Q: What does r2SCAN+rVV10 give for Pb₁₅SrSe₁₆ (space group Im-3m, No. 229)?
A: The volume per atom is 29.1 Å^3/atom.

Q: What does DFT-r2SCAN give for ordered Zr₀.₉₃₇₅Ti₀.₀₆₂₅O₂ (space group P1, No. 1) (spin-unpolarized)?
A: The volume per atom is 11.7 Å^3/atom.

Task: estimate the HSEsol result for ordered Ag₄ZrSe₃.₈₇₅S₀.₁₂₅ (space group Cm, No. 8).
Answer: volume per atom 25.2 Å^3/atom

Task: estimate the DFT-r2SCAN result for GaLa₂P (space group Cmcm, No. 63).
Answer: volume per atom 28.6 Å^3/atom

Task: estimate the DFT-r2SCAN result for Nb₅Sr₄O₁₅ (space group C2/m, No. 12).
Answer: volume per atom 13.4 Å^3/atom

Task: estimate the DFT-r2SCAN result for ordered Ga₀.₈Al₀.₂N (space group I-4m2, No. 119).
Answer: volume per atom 11.2 Å^3/atom

Task: estimate the DFT-r2SCAN result for BiLi₃Br₆ (space group C2, No. 5).
Answer: volume per atom 27.2 Å^3/atom

Experiment gives Bi3AgS5 (C2/m) a volume of 24.46 Å³/atom (diffraction).
Task: estimate the r2SCAN+rVV10 result for pavonite (Bi₃AgS₅).
Answer: volume per atom 24.5 Å^3/atom

Task: estimate the DFT-r2SCAN result for SnRu₃₂Mg₃₁P₃₂ (space group Cm, No. 8).
Answer: volume per atom 14.6 Å^3/atom

Q: What does DFT-r2SCAN give for CaZr2Rh3 (space group P4/mmm)?
A: The volume per atom is 18.8 Å^3/atom.

Q: What does DFT-HSE06 give for ZnNiGeO4 (space group Pnma)?
A: The volume per atom is 10.9 Å^3/atom.

Task: estimate the r2SCAN+U result for Ba₂₄Mn₇O₄₀As (space group Imm2, No. 44).
Answer: volume per atom 17.5 Å^3/atom

Q: What does DFT-r2SCAN give for Ta₂Hf₂C₃F (space group R3m, No. 160) (spin-unpolarized)?
A: The volume per atom is 14.1 Å^3/atom.

Task: estimate the DFT-r2SCAN result for ZnV₇₂Ge₂₃N₂₄ (space group Fmm2, No. 42).
Answer: volume per atom 11.8 Å^3/atom

Q: What does optB86b-vdW give for Al₂Mg₂S₅ (space group P-3m1, No. 164)?
A: The volume per atom is 20.0 Å^3/atom.

In the lab, Ca2Mn3O8 (C2/m) shows a volume of 11.53 Å³/atom (diffraction).
Q: What does DFT-r2SCAN give for Ca2Mn3O8 (space group R-3m)?
A: The volume per atom is 11.6 Å^3/atom.